Calculated properties

crystal	space group	system	functional	remark	highest optical phonon frequency at Γ [cm⁻¹]	experiment
orthorhombic tin selenide	Pnma, No. 62	+6.75% shear strain between [010] and [100]	optB88-vdW	without LO-TO splitting	176	-
Cd3Hg2Se5	R3m	-1% biaxial strain in the (10-10) plane	DFT-PBEsol	without LO-TO splitting	191	-
Cd₄SSeTe₂	I-42m, No. 121	-	DFT-PBEsol	without LO-TO splitting	249	-
barium cobalt carbide (BaCo₂C₂)	I4/mmm, No. 139	-	PET-OMat-S (machine-learned potential)	without LO-TO splitting	559	-
Ga₃AlPAs₃	R3m, No. 160	at 4 GPa	GFN1-xTB (tight binding)	without LO-TO splitting	372	-
barium zirconium tin oxide (Ba₂ZrSnO₆)	P4/mmm, No. 123	-	rigid-ion Morse (force field)	without LO-TO splitting	846	-
wurtzite zinc oxide	P6₃mc, No. 186	+1.2% biaxial strain in the (10-10) plane	DFT-r2SCAN	without LO-TO splitting	538	ZnO (P63mc): highest zone-centre phonon = 552 cm⁻¹ (the silent B1 mode, at 10 K, by inelastic neutron scattering, on a single crystal)
silicon (Si)	Ia-3, No. 206	-	DFT-r2SCAN	without LO-TO splitting	462	Si (Fd-3m): highest zone-centre phonon = 520 cm⁻¹ (Raman scattering)
In2SeS	P2/m	-	DFT-HSE06	without LO-TO splitting	321	-
titanium tin platinum sulfide (TiSnPtS₆)	R3, No. 146	+2.4% biaxial strain in the (0001) plane	r2SCAN+D3(BJ)	doubtful: the cells may differ in a second way, such as a distortion that only some of them made, so their differences needn't come from the stated change; without LO-TO splitting	323	-
RuPt₂CuAl₂ intermetallic	P-4m2, No. 115	-	DFT-HSE06	without LO-TO splitting	342	-
Co4P4SeS3	R3	-	DFT-PBEsol	without LO-TO splitting	456	-
YInO3	Pnma	+1.6% biaxial strain in the (010) plane	r2SCAN+D3(BJ)	without LO-TO splitting	608	unstrained YInO3 (P63cm): highest zone-centre phonon = 611 cm⁻¹ (powder, 295 K, Raman)
Nb₄Au₃ intermetallic	P6/mmm, No. 191	-	MACE-MPA-0 (machine-learned potential)	without LO-TO splitting	212	-
RuAu intermetallic	P-3m1, No. 164	-	DFT-HSE06	without LO-TO splitting	316	-
cadmium mercury zinc telluride (CdHgZn₂Te₄)	Cm, No. 8	+2% uniaxial strain along [100]	PET-OMat-S (machine-learned potential)	without LO-TO splitting	160	-
Na₃InI₂Cl₄	P-1, No. 2	+1% biaxial strain in the (001) plane	DFT-HSE06	without LO-TO splitting	222	-
TiRu₄Al₃ intermetallic	I4/mmm, No. 139	-	DFT-HSE06	without LO-TO splitting	364	-
GeSi₄C₅	I-4m2, No. 119	-	DFT-PBEsol	without LO-TO splitting	910	-
Fe₅Al₂ intermetallic	R-3m, No. 166	-	SevenNet-0 (machine-learned potential)	without LO-TO splitting	372	-
PdNiGe	P4/nmm	+1% uniaxial strain along [110]	DFT-HSE06	without LO-TO splitting	299	-
InAlPSb	P2221	-	DFT-PBEsol	without LO-TO splitting	369	-
KMg₄SbBi₂	P4/mmm, No. 123	+0.8% uniaxial strain along [001]	DFT-HSE06	without LO-TO splitting	268	-
MgCdSeTe	R3m, No. 160	-	DFT-PBEsol	without LO-TO splitting	245	-
La₂SSeH₂	P-3m1, No. 164	-	DFT-r2SCAN	without LO-TO splitting	1017	-
AuNi2Zn	I-4m2	-	PET-OMat-S (machine-learned potential)	without LO-TO splitting	221	-
calcium zinc sulfide (CaZn₃S₄)	Amm2, No. 38	-	DFT-PBEsol	without LO-TO splitting	341	-
Be₂SSe	I-42d, No. 122	-	DFT-PBEsol	without LO-TO splitting	637	-
Sb₃GaPAs₃	R3m, No. 160	-	PET-OMAD-S (machine-learned potential)	without LO-TO splitting	380	-
MgBeGe₂P₄	I-4, No. 82	-	DFT-HSE06	without LO-TO splitting	534	-
Al₅Zn intermetallic	P-6m2, No. 187	-	PET-MAD-S 1.6 (machine-learned potential)	without LO-TO splitting	319	-
yttrium nickel silicide (YNi₂Si₂)	I4/mmm, No. 139	-1% biaxial strain in the (110) plane	PET-OMAD-S (machine-learned potential)	without LO-TO splitting	415	-